Calculated properties

According to DFT (LDA), monoclinic Sr₂MgZr₃N₆ (C2/m) has a V/N of 13.1 Å^3/atom. According to DFT (LDA), cubic Ti₂MoIr (Fm3̄m) has a V/N of 14.4 Å^3/atom. According to rVV10, Pt2TeS3 (P-3m1) has a V/N of 21.6 Å^3/atom. At the DFT-r2SCAN level, AgAlSe2 (P-4m2) shows a V/N of 24.5 Å^3/atom. Measurements on AgAlSe2 (I-42d) find a volume of 23.83 Å³/atom (diffraction). According to r2SCAN+D4, tetragonal BeCd₄S₅ (I4̄) has a V/N of 22.4 Å^3/atom. According to DFT (LDA), hexagonal CuZnAs (P6₃mc) has a V/N of 16.9 Å^3/atom. According to DFT-PBEsol, orthorhombic CaScZn₄ (Pmmm) (-1% biaxial strain in the (001) plane) has a V/N of 18.0 Å^3/atom. At the DFT-r2SCAN level, monoclinic In₃Al₂GaP₆ (C2/m) shows a V/N of 18.5 Å^3/atom.